Simulation summary

- Cd4HgS5 (Imm2, orthorhombic): DFT-LDA average electron effective mass 0.06 m_0
- CdI2-type MgI2, under biaxial strain of +2% in the (0001) plane: PBE+D3(BJ) out-of-plane strain ε_⊥ for the (0001) orientation -1.138 %
- Ti2CoNiSi2 (Amm2, orthorhombic), under biaxial strain of -3% in the (010) plane: MACE-MPA-0 (machine-learned potential) atomic volume 12.7 Å³/atom
- zinc-blende ScN: DFT (PBEsol) atomic volume 14.2 Å³/atom [observed: ScN (Fm-3m): volume = 11.46 Å³/atom (diffraction)]
- Li2Si (R-3m, rhombohedral), under uniaxial strain of -2% in the [0001] direction: DFT (PBEsol) cell length a 4.343 angstrom, unit-cell edge length c 18.02 angstrom, crystallographic density D_x 1.420 g/cc, average nearest-neighbor distance 2.479 angstrom, shortest Li nearest-neighbour distance 2.571 angstrom, maximum distance from Li to its first-shell neighbors 3.126 angstrom [observed: unstrained Li2Si (C2/m): density = 1.364 g/cm³]
- PbHgS2 (P3m1), on the lattice of PbHgSe2: rVV10 average nearest-neighbor distance 2.759 angstrom, mean first-shell distance at the S site 2.776 angstrom
- MgCuPCl (I-4m2, tetragonal): PET-MAD-S 1.6 (machine-learned potential) lowest ω_opt(Γ) (< 0 if imaginary) 16.65 cm-1
- WC-type TaN: CHGNet 0.3.0 (machine-learned potential) incompressibility 322 GPa [observed: bulk modulus = 369 GPa (powder, synchrotron XRD in a diamond anvil cell to 41 GPa)]
- ScInN2 (Pmm2, orthorhombic), under biaxial strain of -0.75% in the (001) plane: DFT (PBE) average electron effective mass 0.37 m_0
- HfZrGe2O8 (Pmm2, orthorhombic), under 2 GPa pressure: PBE+D3(BJ) cell length a 3.375 angstrom, lattice parameter b 3.490 angstrom, unit-cell edge length c 10.73 angstrom, crystallographic density D_x 7.132 g/cc, average nearest-neighbor distance 1.948 angstrom, shortest Ge nearest-neighbour distance 1.896 angstrom
- NbMoS3Se (P3m1, trigonal), under biaxial strain of +3.6% in the (0001) plane: DFT-LDA DOS within ~0.2 eV of E_F 0.483 states/eV per atom
- HfWSi4 (F222, orthorhombic): DFT (PBEsol) crystallographic density D_x 9.078 g/cc, average nearest-neighbor distance 2.539 angstrom, cell length a 4.777 angstrom, lattice parameter b 8.420 angstrom, unit-cell edge length c 8.634 angstrom, ⟨d⟩ from the Hf site to its 14 NNs 2.862 angstrom
- InGa3Se3S (P3m1, trigonal), under biaxial strain of -1.6% in the (0001) plane: HSE06@PBE calculated energy band gap 1.79 eV
- SnHfSiO6 (P2, monoclinic), under uniaxial strain of -3% in the [010] direction: DFT-LDA maximum distance from O to its first-shell neighbors 1.916 angstrom, average strain perpendicular to the loading direction 1.355 %
- ScPb2TaO6 (Amm2, orthorhombic): DFT (PBE) (remark: doubtful) average electron effective mass 0.73 m_0
- HfZrO4 (P21/c): DFT (PBE) (remark: doubtful: it includes the strain energy of another functional's geometry) total-energy difference E − E_Pmmn -20.94 meV atom⁻¹